1. wurtzite ZnS [P63mc], temperature: 300, bands: hse06, carriers: holes, doping: 19: derived from HSE06 and from r2SCAN's bands fitted to HSE06's (with spin-orbit coupling) computed band gap with spin-orbit coupling 3.33 eV [experiment: band gap 3.91 eV (2H, 2 K, gap at Gamma)]
2. CsHfF5 [P4/m]: r2SCAN+rVV10 static dielectric constant 6.6
3. LiAg2 [I4/mmm]: r2SCAN volume 16.2 Å³/atom
4. TlYSe2 [P6_3/mmc]: r2SCAN+rVV10 magnetic moment 0.00 μB/atom
5. strontium dodecahydro-closo-dodecaborate [P31c]: HSE06 computed least direct gap 7.15 eV
6. NbSeBr3 [P63/m]: r2SCAN+D4 formation energy -0.81 eV/atom
7. MgRh2Sn [Fm-3m]: PBEsol magnetic moment 0.00 μB/atom
8. ordered LuCd0.5Zn0.5 [Fm-3m]: phonons alone in r2SCAN, at 300 K mean free path of electrons at 300 K in r2SCAN 6.8 nm
9. Na2AgAs [Cmcm]: HSE06 formation energy -0.43 eV/atom
10. RbH2IBr2 [Cm]: r2SCAN+rVV10 formation energy -0.75 eV/atom
11. Cs3Li2GeAs3 [P-62m]: r2SCAN+rVV10 magnetic moment 0.00 μB/atom
12. K2AgP [Cmcm]: r2SCAN volume 28.1 Å³/atom [experiment: volume 28.14 Å³/atom (diffraction)]
13. Mn2Pt4P [I4/mmm]: r2SCAN density 14.54 g/cm³, energy above competing phases 65 meV/atom, cohesive energy 5.26 eV/atom, states at Fermi level 0.23 per eV per atom
14. K2HBr5 [Fmmm]: r2SCAN+rVV10 magnetic moment 0.00 μB/atom
15. Ba4N2IBr [R-3m]: r2SCAN+rVV10 computed band gap 1.24 eV
16. barium antimonate [P-31m]: r2SCAN static dielectric constant 9.3
17. CaMgCd [P4/nmm]: r2SCAN width of the hyperbolic range of photon energy 0.00 eV, chroma C* 12, lightness L* 90, redness a* -2, yellowness b* 12, least plasma energy over polarisations 3.87 eV
18. Cd2As3I [C2/c]: HSE06 computed least direct gap 1.84 eV
19. vanadium(V) oxide [Cmm2]: r2SCAN change of the mean refractive index with pressure 58.18 10⁻³ per GPa, largest stress-optic coefficient 28.97 per TPa, largest acousto-optic figure of merit for longitudinal sound 227.75 10⁻¹⁵ s³/kg, largest Brillouin figure n⁷p²/ρv 2430.9 10⁻⁹ m² s/kg
20. Hf2InB2 [P6_3/mmc]: r2SCAN+rVV10 density 11.21 g/cm³, energy above competing phases -32 meV/atom, cohesive energy 6.53 eV/atom, states at Fermi level 0.24 per eV per atom
21. sodium trifluoroberyllate [C2/c]: r2SCAN+rVV10 volume 10.8 Å³/atom
22. NaAgNb2O6 [R3]: r2SCAN, for one domain at 0 K size of the longitudinal piezoelectric coefficient d along c 12.6 pC/N
23. BiCuO2 [R-3m]: HSE06 formation energy -0.79 eV/atom
24. KNbN2 [I-42d]: r2SCAN density 3.63 g/cm³, energy above competing phases 7 meV/atom, cohesive energy 5.21 eV/atom